Calculated properties

Calculations on Cu₃Pt (I4/mmm, tetragonal) with GGA-PBEsol yield a transverse sound velocity vt of the polycrystalline aggregate of 2.251 km s⁻¹ and a Debye temperature from elastic wave velocities of 326.0 K. Calculations on Cu₂FrRbTe₂ (C2/m, monoclinic) with HSE yield a computed bandgap energy of 1.3 eV. Calculations on Pt₂SSe (P4̄m2, tetragonal) (under uniaxial strain of -2% in the [110] direction) with r²SCAN yield a minimum optical phonon frequency ω_min at the Γ point (imaginary modes negative) of 98.15 cm⁻¹. With HSE, we obtain for Sc₂Sn (P6₃/mmc, hexagonal) (lattice parameters set to Ti₂Sn values) a computed bandgap energy of 0.0 eV. With PET-OMAD-S (machine-learned potential), we obtain for LaAu3B (Pm-3m) an average volume per atom of 19 Å3/atom. With vdW-DF-cx, we obtain for silicon diselenide (P3̄m1, trigonal) (lattice parameters set to SiS₂ values) (remark: without LO-TO splitting) a highest-frequency Γ mode without LO–TO splitting of 499 cm⁻¹. In experiments on unstrained SiSe2 (bulk chain structure of edge-sharing tetrahedra, Ibam), the highest zone-centre phonon is 515 cm⁻¹ (Raman). With HSE, we obtain for Cu₂Sc₃Sn₃ (P6̄2m, hexagonal) a density of states N(E) averaged over approximately EF ± 0.2 eV of 0.537 states/eV per atom. With r²SCAN, we obtain for Cd₅S₂Se₃ (R3m, rhombohedral) (-0.5% (0001) biaxial strain) an E_strained − E_unstrained of 0.380 meV/atom and an average in-plane stress (tensile positive) of -0.449 GPa. Calculations on Ge₂HfO₈Zr (I4̄m2, tetragonal) (ε_biax = +1.6% in the (100) plane, all other strains zero) with DD-r2SCANH yield a computed Eg (direct) of 7.118 eV. Calculations on Be₃S₅SeZn₃ (P3m1, trigonal) (ε_biax = +2% in the (0001) plane, all other strains zero) with B1WC yield a computed bandgap energy of 3.3 eV. Calculations on PtTa₅ (C2/m, monoclinic) with r²SCAN yield a distance from tantalum to the closest atom in its first coordination shell of 2.819 Å and a longest Ta–neighbour distance in the first coordination sphere of 3.372 Å. Calculations on WAlSe4 (Cmmm) with HSE yield an average volume per atom of 22 Å3/atom.